Computed values

GGA-PBE gives a gallium atom occupying a silicon lattice site (GaSi) in A15 trichromium silicide (1 out of 8) (remark: doubtful: it includes the strain energy of another functional's geometry) a substitution energy of 1.22 eV.
GGA-PBE predicts that a (11-20)-oriented trigonal ordered ZnSe0.5S0.5 surface (#156) (thickness t = 3.9 Å) has a calculated bandgap of 3.55 eV.
GGA-PBEsol gives neutral silicon on the tin site (SiSn) in orthorhombic ordered Sn0.5Si0.5O2 (#20) (vs. pure elements, 24 atoms/cell) an E_f of -4.50 eV.
HSE06@PBE predicts that the (100) surface of monoclinic AlGaO3 (C2/m) (11.8 Å film) has an ionization potential of 8.51 eV.
r²SCAN gives a neutral vacant silicon site (VSi) in monoclinic WGeSi (#12) (calculated in a cell of 36 atoms) an average outward relaxation of the first-neighbor shell around the defect of -0.023 angstrom and a displacement d_max of the most displaced host atom of 0.183 angstrom.
GGA-PBEsol predicts that Al substituting for Sn in ZnSnO3 (R32) (1 in 8) (remark: doubtful: it includes the strain energy of another functional's geometry) has a substitution energy of -2.02 eV.
DFT-LDA gives a (010)-oriented monoclinic ordered In0.4Ga0.2Al0.4As surface (#8) (thickness t = 8.3 Å) an EA of 4.13 eV.
DFT-LDA gives CoCu2Au3In6 (P2/m) (remark: doubtful: it includes the strain energy of another functional's geometry) a heat of formation of -0.04 eV atom⁻¹.
GGA-PBE predicts that a (001) slab of palladium (roughly 10 Å in thickness, outermost Pd sites occupied by Co) has an electronic density of states near the Fermi level (within about 0.2 eV) of 1.238 states/eV per atom, a spin polarisation of the electronic states near the Fermi level of -71.55 % and a largest atomic spin magnetic moment of 2.101 Bohr magnetons.
GGA-PBE gives a (11-20)-oriented rhombohedral PdNi surface (#166) (thickness t = 5.4 Å) an electronic density of states near the Fermi level (within about 0.2 eV) of 1.807 states/eV per atom, a spin polarisation of the electronic states near the Fermi level of -85.31 % and a largest atomic spin magnetic moment of 0.983 Bohr magnetons.
In experiments on CsHgCl3 (Pm-3m), the volume is 32.20 Å³/atom (diffraction). PET-MAD-S 1.6 (machine-learned potential) gives cubic perovskite CsHgCl3 a cell volume per atom of 30.2 Å³ per atom.
GGA-PBE gives a (110)-oriented tetragonal Mn3Zn2Al surface (#123) (thickness t = 7.8 Å) a mean nearest-neighbor separation of 2.611 angstrom, a separation of the film's two opposite outermost atomic planes of 6.025 angstrom and a shortest interatomic distance of 2.572 angstrom.